Crystal, Symmetry, Case, measured, Theory, Remark, Result
NiCoCrNbO6, Pna21, -, -, r2SCAN+rVV10, -, shear modulus G 61 GPa; Young's modulus E 165 GPa
(10-14) CaZrSb2 surface, R-3m, -, -, r2SCAN meta-GGA, -, E_vac − EF 4.17 eV
Ta21Se5S4, P4, -, -, r2SCAN+rVV10, -, enthalpy of formation -0.49 eV/atom
IrCu, R-3m, -, -, r2SCAN meta-GGA, -, calculated density 16.22 g/cm^3; decomposition energy ΔEd (compound minus competing phases) 67 meV atom⁻¹; cohesive energy per atom 5.42 eV/atom; N(EF) 0.74 per eV per atom
Na2GeSe3, Cmc21, -, Na2GeSe3 (P21/c): band gap = 2.6 eV (absorption edge in optical transmission), HSE06 hybrid DFT, -, calculated direct band gap 2.64 eV
Na2HfTeO6, P21/c, -, -, r2SCAN meta-GGA, -, V/N 11.8 Å³ per atom
BaZnO2, I-42d, -, -, r2SCAN meta-GGA, -, calculated density 6.20 g/cm^3; decomposition energy ΔEd (compound minus competing phases) 92 meV atom⁻¹; cohesive energy per atom 4.47 eV/atom
CoAu3Sb8, R-3, -, -, r2SCAN meta-GGA, -, B0 88 GPa
Ca4Ga2PaTaO12, P-1, -, -, r2SCAN meta-GGA, -, calculated density 6.16 g/cm^3; decomposition energy ΔEd (compound minus competing phases) 44 meV atom⁻¹; cohesive energy per atom 6.23 eV/atom
Hf9Zr12N22, P3m1, -, -, r2SCAN meta-GGA, -, calculated density 9.61 g/cm^3; decomposition energy ΔEd (compound minus competing phases) 45 meV atom⁻¹; cohesive energy per atom 7.27 eV/atom; N(EF) 0.14 per eV per atom
KNi5Ge3, P4/mmm, -, -, r2SCAN meta-GGA, -, V/N 14.8 Å³ per atom
BiZnAsO6, P-31c, (2-1-14) surface, -, r2SCAN meta-GGA, -, γ_surf 0.75 J/m2
DyOBr, P4/nmm, -, "optical gap = 5.41 eV (tetragonal layered, DyOCl-type, powder, diffuse reflectance spectroscopy)", r2SCAN meta-GGA, 4f levels left out, calculated band-gap energy 5.06 eV
In4As3Te, I-42m, -, -, r2SCAN+rVV10, -, enthalpy of formation -0.27 eV/atom
NaAgScInO4, P21/m, Cd atom occupying an In lattice site (Cd_In), -, "the study of a defect (r2SCAN, against HSE06's band edges)", -, "defect formation energy E_f (EF at midgap, most favorable chemical potentials) 0.08 eV"
ZnBeTe2, I-42d, "(110) surface, slab: large", -, the study of adsorption in HSE06+D4 (starting from r2SCAN's structures), -, ΔE_ads(CO) at the HSE06-D4 level -0.86 eV